[GGA-PBEsol] LaPSSr [R3m]: atomic volume = 27 Å^3/atom
[GGA-PBEsol] GaMgPd2 [Cmcm]: atomic volume = 15 Å^3/atom
[HSE] Cd5Hg2S6Se [Imm2], -1% uniaxial strain along [100]: atomic volume = 26 Å^3/atom
[r²SCAN] NaCl-type IRb: atomic volume = 51 Å^3/atom [measured: volume 49.21 Å³/atom (diffraction)]
[r²SCAN] Co4GaAlSn2 [Pmmm]: atomic volume = 13 Å^3/atom
[N12] GaNbO4 [F-43m], +0.75% uniaxial strain along [110]: atomic volume = 25 Å^3/atom [measured: unstrained GaNbO4 (C2): volume 12.59 Å³/atom (diffraction)]
[GGA-PBEsol] Zr3Pd [Pm-3n]: atomic volume = 20 Å^3/atom
[r²SCAN] BIn2P3 [I-4m2]: atomic volume = 20 Å^3/atom
[r²SCAN+SOC] B2 TiRu [Pm-3m]: atomic volume = 14 Å^3/atom [measured: volume 14.42 Å³/atom (diffraction)]
[r²SCAN] HfIn2Tl [I-4m2]: atomic volume = 23 Å^3/atom
[CHGNet 0.3.0 (machine-learned potential)] Ca2Pt5AuAl4 [Cmmm], -0.75% uniaxial strain along [001]: atomic volume = 18 Å^3/atom
[SevenNet-0 (machine-learned potential)] Li3PSe3S [Cm]: atomic volume = 23 Å^3/atom
[TM] Mg3NSb [Pm-3m]: atomic volume = 16 Å^3/atom
[optPBE-vdW] ordered Hf0.5Zr0.5N [P63/mmc]: atomic volume = 12 Å^3/atom
[DFT-LDA] SrHN [I4mm]: atomic volume = 14 Å^3/atom
[HSE] FeNiPt2 [P4/mmm], +1% biaxial strain in the (001) plane: atomic volume = 14 Å^3/atom
[SevenNet-l3i5 (machine-learned potential)] CaGaZn [P63/mmc], at 0.5 GPa: atomic volume = 21 Å^3/atom
[r²SCAN] ordered In0.5Ga0.5N [R3m]: atomic volume = 13 Å^3/atom
[rigid-ion Morse (force field)] O4SnSr2 [Cmce], -1% biaxial strain in the (100) plane (remark: doubtful): atomic volume = 15 Å^3/atom
[r²SCAN] Al5InP4Sb2 [P3m1]: atomic volume = 24 Å^3/atom
[HSE] CuAg3Si2Se6 [P1], at 1 GPa: atomic volume = 24 Å^3/atom
[r²SCAN] Cu2MgSiSe2Te2 [C2]: atomic volume = 25 Å^3/atom
[DFT-LDA] Cl3CsRb2 [P-3m1]: atomic volume = 34 Å^3/atom
[GGA-PBEsol] Sr2Zn2In2GaPb3 [C2]: atomic volume = 27 Å^3/atom
[GGA-PBEsol] ordered TaGe0.75Sn0.25 [Pm]: atomic volume = 19 Å^3/atom
[HSE] MgZrNi2 [P4/mmm]: atomic volume = 16 Å^3/atom
[GGA-PBEsol] AlLu3 [Pm-3m]: atomic volume = 24 Å^3/atom
[DFT-LDA] AsTi [P-6m2]: atomic volume = 17 Å^3/atom
[SevenNet-0 (machine-learned potential)] CSSc2 [R3m], -1% biaxial strain in the (0001) plane: atomic volume = 15 Å^3/atom
[r²SCAN] EuIO4Y2 [P4/mmm]: atomic volume = 18 Å^3/atom
[r²SCAN] Cr8Mo [I4/mmm]: atomic volume = 12 Å^3/atom
[GGA-PBEsol] B4PAsSb2 [R3m], -1% uniaxial strain along [11-20]: atomic volume = 15 Å^3/atom